Computed values

## In1 O6 Y3 (Ia-3), against: water
G₀W₀@r2SCAN results
calculated E_g (G0W0): 4.52 eV
measured: Y1.5In0.5O3 (alloy, Ia-3): band gap = 4.7 eV (film, UV-vis transmission)